DFT results

crystal, symmetry, system, theory, remark, result, expt.
AgBSe₂, No. 1, -, evGW@r2SCAN, -, calculated largest gap near EF 1.959 eV; calculated highest occupied to lowest unoccupied eigenvalue gap 1.959 eV, -
orthorhombic zinc germanium nitride, -, -, TPSSh, -, calculated largest gap near EF 2.696 eV; calculated highest occupied to lowest unoccupied eigenvalue gap 2.696 eV, band gap = 3.4 eV (photoluminescence)
SrSnS₃, No. 63, -, TASK, -, calculated largest gap near EF 1.168 eV; calculated highest occupied to lowest unoccupied eigenvalue gap 1.168 eV, -
Zn₄SSe₃, No. 121, -, DD-r2SCANH, -, calculated largest gap near EF 2.898 eV; calculated highest occupied to lowest unoccupied eigenvalue gap 2.898 eV, -
La₂Y₂Sc₂O₉, No. 8, -, r2SCAN, -, calculated largest gap near EF 4.223 eV; calculated highest occupied to lowest unoccupied eigenvalue gap 4.223 eV, -
chalcopyrite AgInS2, I-42d, "Nb substituting for Ag, 1 in 8", HSE06, "doubtful: the moment doesn't fit the electron count, so bands are partly filled on this k-mesh", calculated largest gap near EF 0.722 eV; calculated highest occupied to lowest unoccupied eigenvalue gap 0.000 eV; net spin magnetisation per cell 1.5 μB; maximum atom-resolved spin moment 1.130 μB, "undoped AgInS2 (chalcopyrite, I-42d): band gap = 1.9 eV (298 K, low-temperature form)"
In₂GaN₃, No. 146, "point defect Al_Ga (site 2 of 2), site fraction 1/8", HSE06, -, calculated largest gap near EF 1.305 eV; calculated highest occupied to lowest unoccupied eigenvalue gap 1.305 eV, -
Bi₂InSe₄I, No. 12, -, PBEsol, -, calculated largest gap near EF 1.026 eV; calculated highest occupied to lowest unoccupied eigenvalue gap 1.026 eV, -
wurtzite magnesium telluride, No. 186, "point defect Si_Te, site fraction 1/18", HSE06, "doubtful: the run may have ended in a false, metastable or unconverged electronic or spin state", calculated largest gap near EF 1.396 eV; calculated highest occupied to lowest unoccupied eigenvalue gap 0.000 eV, "undoped MgTe (β, wurtzite, P63mc): band gap = 3.49 eV (direct)"
CaTa₄O₁₁, No. 182, "point defect Se_O (site 3 of 3), site fraction 1/22", revPBE0, -, calculated largest gap near EF 3.913 eV; calculated highest occupied to lowest unoccupied eigenvalue gap 3.913 eV, undoped CaTa4O11 (P6322): band gap = 4.4 eV (powder)
sillimanite (Al₂SiO₅), -, "point defect Cr_Al (6-fold site), site fraction 1/8", r2SCAN+rVV10, -, calculated largest gap near EF 3.256 eV; calculated highest occupied to lowest unoccupied eigenvalue gap 3.256 eV, "undoped Al2SiO5 (Pnma): band gap = 9.1 eV (single crystal, XPS valence edge plus core-level electron energy loss onset)"
tetragonal strontium molybdate, -, "point defect Gd_Mo, site fraction 1/4", r2SCAN, -, calculated largest gap near EF 2.240 eV; calculated highest occupied to lowest unoccupied eigenvalue gap 0.258 eV, -
CaH₄SeO₆, No. 15, "point defect S_O (next to 2 H and 1 Se), site fraction 1/12", HSE06, -, calculated largest gap near EF 4.377 eV; calculated highest occupied to lowest unoccupied eigenvalue gap 4.377 eV, -
SrPdF₆, No. 148, -, LC-ωPBE, -, calculated largest gap near EF 10.27 eV; calculated highest occupied to lowest unoccupied eigenvalue gap 10.27 eV, -
NaYO2, C2/c, "neutral Na-on-Y antisite (site 2 of 2), 32-atom cell", HSE06, -, calculated largest gap near EF 5.009 eV; calculated highest occupied to lowest unoccupied eigenvalue gap 0.427 eV; net spin magnetisation per cell 2 μB; maximum atom-resolved spin moment 0.434 μB, -
magnesium oxide (MgO), No. 225, -, DD-RSH-CAM, -, calculated largest gap near EF 8.573 eV; calculated highest occupied to lowest unoccupied eigenvalue gap 8.573 eV, band gap = 7.8 eV (magnesia)